C4H10Cl2CuN2O4 (C2/c): theory against experiment

Volume: calculated: r2SCAN+rVV10 9.76 Å³/atom | experiment: 10.11 Å³/atom (120 K, diffraction)